First-principles data

beta-AuTi₃
functional: r2SCAN+rVV10
volume: 16 Å³/atom
expt.: volume 16.54 Å³/atom (diffraction)

monoclinic YSbO₄ (space group No. 14)
functional: DFT (r2SCAN)
formation energy: -2.6 eV/atom

orthorhombic MgSiN2 (space group Pna21), wavelength: 248, thickness: 2000, diameter: 80, bias: 5, gap: HSE06, bands: semilocal, hole mobility: 5
functional: a device simulation on DFT inputs
remark: with an input set by hand
mobility of holes in the photodiode: 5.0 cm²/(V s)

monoclinic PaCl₅ (1 1 2̄) (space group No. 15)
functional: r2SCAN+rVV10
surface energy: 0.2 J/m2

tetragonal In₂Mg₄N (space group No. 141)
functional: DFT (r2SCAN)
formation energy: -0.4 eV/atom

rhombohedral Co₃BiLi₂O₈ (space group No. 166)
functional: r2SCAN+U
density: 6.17 g/cm³
energy above competing phases: 22 meV/atom

chalcopyrite AlCuTe₂
functional: DFT (r2SCAN)
electron-phonon coupling λ with 0.05 holes per atom in r2SCAN: 0.149
logarithmic mean energy of the phonons that couple with 0.05 holes per atom in r2SCAN: 10.9 meV
superconducting temperature by anisotropic theory with 0.05 holes per atom in r2SCAN: 0.0 K
superconducting temperature with 0.05 holes per atom in r2SCAN: 0.0 K

monoclinic SnCaCl₄ (2 0 1) (space group No. 12)
functional: DFT (r2SCAN)
surface energy: 0.1 J/m2

rhombohedral AlZnSbTe (space group No. 160)
functional: Boltzmann equation in r2SCAN
share of the lattice thermal conductivity that is tunnelling between modes at 300 K by the Boltzmann equation in r2SCAN: 0.26 %
ratio of the best direction's lattice thermal conductivity to the worst's at 300 K by the Boltzmann equation in r2SCAN: 1.12
lattice thermal conductivity in its worst direction at 300 K by the Boltzmann equation in r2SCAN: 14.38 W/(m K)
mean width of the phonons, as a share of their frequency, at 300 K by the Boltzmann equation in r2SCAN: 0.66 %
mean lattice thermal conductivity in r2SCAN at 300 K: 15.5 W/(m K)

tetragonal In₃ScS₆ (space group No. 141)
functional: DFT (r2SCAN)
shear modulus: 23 GPa
Young's modulus: 61 GPa

orthorhombic PtLu (space group No. 62)
functional: DFT (r2SCAN)
bulk modulus: 121 GPa

monoclinic Mn₃Tl₂Te₆ (0 0 1) (space group No. 12)
functional: DFT (r2SCAN)
surface energy: 0.2 J/m2

cubic PdOsSc₂ (space group No. 225)
functional: r2SCAN+rVV10
volume: 17 Å³/atom

trigonal Zr₂Y₃N₄ (space group No. 164)
functional: DFT (r2SCAN)
formation energy: -1.7 eV/atom

orthorhombic Ir₆HfY₅ (1 0 0) (space group No. 65)
functional: DFT (r2SCAN)
surface energy: 1.6 J/m2

trigonal PaCaF₆ (space group No. 150), temperature: 300
functional: self-consistent phonons (a learned potential corrected by r2SCAN, on DFT's structure as the potential relaxed it when warm)
anharmonicity σ, without zero-point motion, at 300 K by SCPH in a potential corrected to r2SCAN: 0.29

rhombohedral MoTiC₂ (space group No. 166)
functional: DFT (r2SCAN)
density: 6.85 g/cm³
energy above competing phases: 109 meV/atom
cohesive energy: 6.91 eV/atom
states at Fermi level: 0.31 per eV per atom

orthorhombic Pb₃Sr₇N₂ (1 1 0) (space group No. 65)
functional: DFT (r2SCAN)
work function: 2.4 eV

Ir3Se8 (space group R-3)
functional: DFT (r2SCAN)
ratio of the second-greatest to the greatest of the three principal plasma energies: 1
share of sunlight that a flat surface absorbs: 59 %
transmittance of daylight through a film 10 nm thick: 26 %
plasmonic quality −ε1/ε2 at 633 nm: 0.00
reflectance at 633 nm: 44 %
contrast of the reflectance between polarisations at 633 nm: 9 points

perovskite PdLaO₃
functional: linear response in r2SCAN
electron-phonon coupling λ: 1.00

L12 AgPt₃ (space group No. 221)
functional: DFT (r2SCAN)
density: 18.42 g/cm³
cohesive energy: 4.97 eV/atom
states at Fermi level: 0.81 per eV per atom

tetragonal InTi (space group No. 123)
functional: DFT (r2SCAN)
volume: 19 Å³/atom

tetragonal Al₄GaSb₅ (space group No. 82)
functional: hybrid DFT (HSE06)
calculated band gap: 1.7 eV
expt.: Al0.8Ga0.2Sb (alloy, F-43m): band gap 1.49 eV (300 K, cast ingot, p-type 8.6e17 to 2.8e18 cm-3, optical)

cubic ZnMg₃Se₄ (space group No. 215)
functional: hybrid DFT (HSE06)
net magnetic moment: 0.0 μB/atom

rhombohedral In₂Zn₃Te₆ (space group No. 146)
functional: r2SCAN+rVV10
formation energy: -0.5 eV/atom

tetragonal In₂MgGeN₄ (space group No. 121)
functional: r2SCAN's bands fitted to HSE06's (with spin-orbit coupling)
band gap of the bands used, in HSE06 with spin-orbit coupling: 1.98 eV

orthorhombic VTbO₃ (space group No. 62)
functional: r2SCAN+U
shear modulus: 94 GPa

trigonal AlGeO₃ (space group No. 162)
functional: HSE06, with r2SCAN's spin-orbit correction
calculated band gap in the photodiode: 5.04 eV

Ca2CdAs2 (space group Cmc21)
functional: DFT (r2SCAN)
density: 4.46 g/cm³
energy above competing phases: -54 meV/atom
cohesive energy: 3.32 eV/atom

C14 Cr₂Ta (101̄3), spin polarization neglected
functional: DFT (r2SCAN)
surface energy: 3.5 J/m2

TbSBr (space group P21/c)
functional: r2SCAN+rVV10
density: 5.82 g/cm³
energy above competing phases: -5 meV/atom
expt.: density 5.79 g/cm³ (monoclinic, X-ray density)

orthorhombic Zn₂SrO₃ (space group No. 71)
functional: hybrid DFT (HSE06)
volume: 12 Å³/atom